DFT results

Formula; Symmetry; Case; Method; Result; experimental value
K2CuF6; I4/mmm; -; r2SCAN meta-GGA; volume 15 Å³ per atom; -
Rb3Ca2MgBi3; Cmme; -; HSE06 hybrid DFT; calculated least direct gap 1.38 eV; -
orthorhombic NiSbO4; Cmmm, no. 65; -; r2SCAN meta-GGA; calculated band gap 0.0 eV; -
antiperovskite La3AlN; Pm-3m; -; r2SCAN+rVV10; calculated band gap 0.0 eV; -
monoclinic W3S14; C2, no. 5; no spin; r2SCAN+rVV10; energy of formation -0.4 eV per atom; -
CdI2-type SiS2; -; -; rev-vdW-DF2; "density 2.80 g/cm³; energy above competing phases 59 meV/atom"; SiS2 (orthorhombic, Ibam): density = 2.02 g/cm³
cubic perovskite KMnCl3; -; -; r2SCAN+U; "density 2.62 g/cm³; energy above competing phases 22 meV/atom"; KMnCl3 (tetragonal perovskite): density = 2.67 g/cm³ (flotation in toluene)
tetragonal AuGaTe2; I-42d, no. 122; -; r2SCAN+rVV10; "density 7.32 g/cm³; energy above competing phases 34 meV/atom; cohesive energy 3.19 eV/atom; states at Fermi level 0.00 per eV per atom"; -
orthorhombic Sb2O3; Pccn, no. 56; -; GGA-PBE; energy of formation -1.3 eV per atom; formation enthalpy = -165.4 kcal/mol, or -1.434 eV/atom (orthorhombic)
monoclinic Bi2Si2O7; C2, no. 5; -; r2SCAN meta-GGA; calculated band gap 4.7 eV; -
Ba2MgSi2O7; P-421m; -; r2SCAN meta-GGA; energy of formation -3.2 eV per atom; -
orthorhombic TaCo2IrH; Pmma, no. 51; -; r2SCAN meta-GGA; net moment 0.2 μB per atom; -
orthorhombic Cs4CuCl5; Amm2, no. 38; -; HSE06 hybrid DFT; calculated least direct gap 4.92 eV; -
D022 TaAl3; -; -; GGA-PBE; energy of formation -0.3 eV per atom; formation enthalpy = -26.1 kcal/mol (298 K)
cubic CoCdH3; Pm-3m, no. 221; -; r2SCAN meta-GGA; energy of formation 0.2 eV per atom; -
tetragonal Hf2Co2Sn; P4/mbm, no. 127; -; r2SCAN meta-GGA; volume 17 Å³ per atom; -
orthorhombic ThTaN3; Imma, no. 74; -; r2SCAN meta-GGA; "density 11.55 g/cm³; cohesive energy 7.34 eV/atom"; -
half-Heusler TaRhSn; -; temperature: 900, doping: 20; r2SCAN with spin-orbit coupling; "conductivity mass with 10²⁰ electrons per cm³ at 900 K 0.55 mₑ; peak power factor with electrons at 900 K for 10 fs 36.8 μW/(cm K²); peak power factor with electrons at 900 K for 10 fs along the best axis 36.8 μW/(cm K²); conductivity mass with 10²⁰ holes per cm³ at 900 K 1.52 mₑ; peak power factor with holes at 900 K for 10 fs 144.4 μW/(cm K²); peak power factor with holes at 900 K for 10 fs along the best axis 144.4 μW/(cm K²)"; -
c-BP; -; -; HSE06 hybrid DFT; energy of formation -0.5 eV per atom; formation enthalpy = -115.5 kJ/mol, or -0.5984 eV/atom (298 K, fluorine combustion calorimetry)
Fe2TiAl; Fm-3m; double counting: fixed, kelvin: 600; PBEsol+DMFT at 600 K with a fixed double counting, paramagnetic; "paramagnet's gap by DMFT 0.0 eV; mass enhancement by DMFT 1.5; electronic heat capacity coefficient γ by DMFT, per formula unit 20.5 mJ/(mol K²); paramagnet's largest lasting local moment along one axis by DMFT 0.4 μB; largest instantaneous local moment along one axis by DMFT 1.73 μB"; -
Ra4BiAsO; I4mm; -; r2SCAN meta-GGA; volume 39 Å³ per atom; -
monoclinic CrW3N6; C2/m, no. 12; -; r2SCAN meta-GGA; volume 10 Å³ per atom; -
BaNiAc2O5; Immm; -; r2SCAN+U; "density 8.12 g/cm³; energy above competing phases 50 meV/atom"; -
orthorhombic LiGaS2; -; -; r2SCAN+rVV10; energy of formation -1.2 eV per atom; -
CdCl2-type NiCl2; -; -; r2SCAN+rVV10; energy of formation -1.1 eV per atom; formation enthalpy = -305.5 kJ/mol (CdCl2 type)
LiTi2Cl6; P-31m; -; rev-vdW-DF2; "density 2.81 g/cm³; energy above competing phases 14 meV/atom"; -
orthorhombic CsAgCl2; Pmmm, no. 47; -; r2SCAN meta-GGA; volume 31 Å³ per atom; CsAgCl2 (Cmcm): volume = 29.84 Å³/atom (diffraction)
Cs2CoPdF6; Fm-3m; -; r2SCAN+rVV10; "density 5.83 g/cm³; energy above competing phases 7 meV/atom; cohesive energy 4.03 eV/atom"; -
hexagonal PbBiTe2Br; P63mc, no. 186; -; r2SCAN+rVV10; volume 35 Å³ per atom; -
orthorhombic ZrOs2Si2; Pbcm, no. 57; -; r2SCAN meta-GGA; net moment 0.0 μB per atom; -
orthorhombic Li3NO4; Pmn21, no. 31; -; r2SCAN meta-GGA; "shear modulus 44.5 GPa; Young's modulus 113 GPa"; -
Cr5MnAs2; P-4m2; -; GGA-PBE; bulk modulus 207 GPa; -